Calculated properties

Task: estimate the r²SCAN result for a Bi atom occupying a Se lattice site (Bi_Se) (site 1 of 3) in a sheet of PdS3Se3Ta2 (1 out of 9) (remark: doubtful).
Answer: work function 5.4 eV

Task: estimate the rVV10 result for a freestanding sheet of C in #69 (3-layer) (remark: doubtful).
Answer: cleavage energy 0.5 J/m2

Task: estimate the PET-OMat-S (machine-learned potential) result for a (100) slab of ordered Hf0.5Ti0.5GeSi in #5 (8.7 Å thick film).
Answer: surface energy 1.4 J/m2

Task: estimate the PBE+D3(BJ) result for a freestanding sheet of NbS4Sb in #10 (3-layer).
Answer: cleavage energy 0.4 J/m2

Q: What does GGA-PBE give for a (11-20) slab of BiSb in #160 (8.9 Å thick film)?
A: The ionization energy is 4.3 eV.

Task: estimate the PET-OMAD-S+D3(BJ) (machine-learned potential) result for a freestanding sheet of SbScTe3 in #10 (3-layer).
Answer: cleavage energy 0.7 J/m2

Q: What does GFN1-xTB (tight binding) give for Ga substituting for Si (site 6 of 7) in GeSi7 in R3m (1 in 28)?
A: The calculated gap between filled and empty levels is 0.000 eV.

Q: What does GGA-PBEsol give for ordered In0.5Ga0.5AlO3 in #8?
A: The lattice constant a is 12.25 Å, the lattice constant b is 3.047 Å and the lattice constant c is 5.914 Å.

Q: What does GGA-PBE give for an Au atom occupying a Cu lattice site (Au_Cu) in CuPb3Zr5 in #193 (1 out of 4)?
A: The substitution energy is -0.5 eV.

Task: estimate the GGA-PBEsol result for the (11-20) surface of InGaAsSb in P3m1 (10.7 Å film).
Answer: mean distance to the nearest neighbour 2.534 Å, distance between the film's outermost nuclei 9.112 Å and shortest distance between two atoms 2.400 Å

Task: estimate the GGA-PBEsol result for ordered ZnSe0.5Te0.5 in #156.
Answer: energy of formation -0.5 eV/atom

Q: What does LDA give for a (100) slab of CNTi4 in #12 (8.9 Å thick film)?
A: The work function is 4.1 eV.

Task: estimate the optB88-vdW result for CdCsN2Y in #16.
Answer: hole mass (harmonic mean over directions) 1.250 m_e

Q: What does PBE+D3(BJ) give for an As atom occupying a S lattice site (As_S) (site 2 of 2) in S2Se4Zr3 in #146 (1 out of 8)?
A: The lattice constant a is 6.397 Å, the lattice constant c is 17.81 Å, the mean distance from the doped site to its 3 nearest neighbours is 2.651 Å and the change in volume per atom is -0.822 %.

Q: What does PBE+D3(BJ) give for a freestanding sheet of ordered Hf0.5Zr0.5SeTe in #6 (3-layer) (remark: doubtful)?
A: The work function is 4.9 eV.

Task: estimate the GGA-PBE result for the (010) surface of AuCuSn2 in Imm2 (10.7 Å film).
Answer: work function 4.4 eV

Task: estimate the PBE+D3(BJ) result for Mo4SSeTe6 in Pm.
Answer: volume 23 Å³/atom

Task: estimate the HSEsol result for a (0001) slab of hexagonal BiNa3 in #194 (14.4 Å thick film).
Answer: electron affinity 2.7 eV

Q: What does HSE06@PBE give for the (100) surface of GeSiO4 in Pmn21 (7.0 Å film)?
A: The calculated band gap is 2.8 eV.

Q: What does HSE give for AsAuP2Se7 in #5?
A: The calculated smallest direct gap is 1.327 eV.

Task: estimate the GGA-PBEsol result for a neutral As vacancy (V_As) in AsGa in #119 (-3% biaxial strain in the (001) plane, 32-atom supercell).
Answer: mean outward shift of the defect site's first shell of neighbours -0.437 Å and largest shift of a host atom 0.600 Å

Q: What does WC give for ordered PbTe0.75S0.25 in #221 (remark: doubtful: it includes the strain energy of another functional's geometry)?
A: The energy of mixing from PbS and PbTe in the Fm-3m structure is 61.86 meV/atom.

Q: What does PBE0@PBE give for a freestanding sheet of F6SnZr in #13 (2-layer)?
A: The calculated smallest direct gap is 5.997 eV.

Task: estimate the MACE-MPA-0 (machine-learned potential) result for the (001) surface of WTiO4 in P2/c (7.3 Å film).
Answer: surface energy 1.0 J/m2

Task: estimate the PBE+D3(BJ) result for a freestanding sheet of 4H-CdI2 (1-layer).
Answer: ionization energy 6.3 eV

Task: estimate the MACE-MPA-0 (machine-learned potential) result for BiLi2S4Sc in #12.
Answer: energy of formation -1.3 eV/atom

Q: What does PBE+D3(BJ) give for a Sb atom occupying a Nb lattice site (Sb_Nb) in MoNbS4 in #51 (1 out of 4)?
A: The substitution energy is 4.9 eV.

Task: estimate the GGA-PBE result for ordered In0.6Al0.2Ga0.2P0.6As0.4 in #8.
Answer: energy of formation -0.3 eV/atom

Task: estimate the GGA-PBEsol result for Al5GaP6 in #157.
Answer: volume 21 Å³/atom

Task: estimate the MACE-MPA-0 (machine-learned potential) result for Co3GePt5Si7 in #6.
Answer: energy of formation -0.6 eV/atom

Task: estimate the WC result for the (11-20) surface of TlYS2 in R-3m (5.9 Å film).
Answer: ionization energy 4.3 eV

Task: estimate the PET-OMAD-S (machine-learned potential) result for MoN in #194.
Answer: volume 10 Å³/atom
In the lab, MoN (P63mc) shows a volume of 10.01 Å³/atom (diffraction).